rhombohedral InAlSb2 [R3m, no. 160] by GGA-PBE (remark: doubtful: the gap is so narrow that the bands may be inverted) -> electron effective mass 0.02 m_0
monoclinic Ti2CoNiSi2 [P21/m, no. 11] by PET-OMat-S (machine-learned potential) -> average volume per atom 13.1 A^3/atom
ScPb2NbO6 [Pmm2] by r2SCAN meta-GGA (remark: doubtful: it includes the strain energy of another functional's geometry) -> E_form -2.50 eV atom⁻¹
MoN [F-43m] by GGA-PBEsol -> average volume per atom 12.2 A^3/atom [experiment: MoN (P63mc): volume = 10.01 Å³/atom (diffraction)]
pyrochroite MnH2O2 [P-3m1] by revTPSS (remark: not the ground state) -> magnetic moment per atom 1.00 Bohr magnetons per atom
Ba2Ag2CSe [P-6m2], at 1.5 GPa by GGA-PBEsol -> average volume per atom 23.7 A^3/atom
α-Si3N4 [P31c, no. 159], +0.8% uniaxial strain along [11-20] by GGA-PBE -> average lateral strain -0.193 %
monoclinic FeCuB8 [C2/m, no. 12] by GGA-PBEsol -> electronic density of states near the Fermi level (within about 0.2 eV) 0.214 states/eV per atom
tetragonal KNa2SbCl6 [P4/m, no. 83] by PBE+D3(BJ) -> average volume per atom 30.8 A^3/atom
orthorhombic AgAl [Cmmm, no. 65] by GGA-PBEsol -> electronic density of states near the Fermi level (within about 0.2 eV) 0.269 states/eV per atom, Fermi-surface average of v_F 10.51 10⁵ m/s
NiAg [R-3m] by GGA-PBEsol -> average volume per atom 13.5 A^3/atom
orthorhombic InB7N8 [Cmm2, no. 35], at 2 GPa by rev-vdW-DF2 -> average volume per atom 9.4 A^3/atom
alpha-Sr2VO4, +1.5% biaxial strain in the (110) plane by SCAN -> electronic density of states near the Fermi level (within about 0.2 eV) 0.276 states/eV per atom, spin polarisation near the Fermi level 98.71 %, maximum atom-resolved spin moment 0.997 Bohr magnetons
GeSi7 [Cm], at 0.5 GPa by GGA-PBEsol -> distance from Si to its farthest first-shell neighbor 2.394 Å, relative change in volume ΔV/V_0 -0.541 %
GeS, sheet, on the lattice of GeSe by r2SCAN meta-GGA -> IP 5.50 eV
hexagonal TaN [P63/mmc, no. 194] by GGA-PBEsol -> crystal density 15.20 g/cm³, mean nearest-neighbor separation 2.210 Å, lattice parameter a 2.909 Å, length of lattice vector c 11.62 Å, mean Ta-site bond distance (CN = 6) 2.221 Å [experiment: TaN (phase not stated): density = 13.7 g/cm³]
theta-Al2O3 [C2/m], +1.6% biaxial strain in the (001) plane by GGA-PBE -> m_h* (harmonic average over directions) 4.293 m_0, E_strained − E_unstrained 5.888 meV per atom, average in-plane stress (tensile positive) 6.069 GPa
Fe2Mn2PdNi [Cm], on the lattice of Fe2Pt2PdNi by DFT-LDA -> mean Mn-site bond distance (CN = 12) 2.622 Å
orthorhombic SrFeOS [Pmmm, no. 47] by GGA-PBE -> magnetic moment per atom 0.80 Bohr magnetons per atom
CuInO2 [I4mm], at 8 GPa by PBE+D3(BJ) -> electronic density of states near the Fermi level (within about 0.2 eV) 0.222 states/eV per atom, Fermi-surface average of v_F 5.342 10⁵ m/s
rhombohedral RbLiTaNbO6 [R3m, no. 160] by MACE-MPA-0 (machine-learned potential) -> E_form -2.64 eV atom⁻¹
Mg3SSeTe [P3m1] by r2SCAN meta-GGA -> electron effective mass 0.25 m_0
monoclinic Al4AsSb3 [Cm, no. 8] by GLLB-SC -> electron effective mass 0.30 m_0
orthorhombic Nb2AsP [Imm2, no. 44], -0.75% uniaxial strain along [001] by PET-OMat-S (machine-learned potential) -> average volume per atom 17.0 A^3/atom
monoclinic PdPtTe2 [C2/m, no. 12] by DFT-LDA -> calculated bandgap 0.00 eV
tetragonal Cd7Si [P4/mmm, no. 123] by GGA-PBEsol -> min. optical phonon freq. at Γ (imag. as negative) 28.37 cm^-1
orthorhombic Sr3HfTi2O9 [Cmmm, no. 65], at 2 GPa by DFT-LDA -> lattice parameter a 5.529 Å, b 16.59 Å, length of lattice vector c 3.937 Å, crystal density 6.261 g/cm³, mean nearest-neighbor separation 2.079 Å
AgSn2 [Fm-3m] by MACE-MPA-0 (machine-learned potential) -> compression modulus 51 GPa
monoclinic La4PdCoO8 [C2/m, no. 12] by GGA-PBEsol -> electronic density of states near the Fermi level (within about 0.4 eV) 0.324 states/eV per atom, spin polarisation near the Fermi level -55.19 %, maximum atom-resolved spin moment 2.000 Bohr magnetons
CdZnPt2F12 [P-1] by SevenNet-0+D3(BJ) (machine-learned potential) -> min. optical phonon freq. at Γ (imag. as negative) 66.56 cm^-1
orthorhombic Pb2ZrTiO6 [Pmm2, no. 25], +4.5% biaxial strain in the (001) plane, other dimensions held by GGA-PBEsol -> average in-plane stress (tensile positive) 10.34 GPa
trigonal GeBi3SbTe7 [P3m1, no. 156], +3% biaxial strain in the (0001) plane by optB86b-vdW -> calculated bandgap 0.20 eV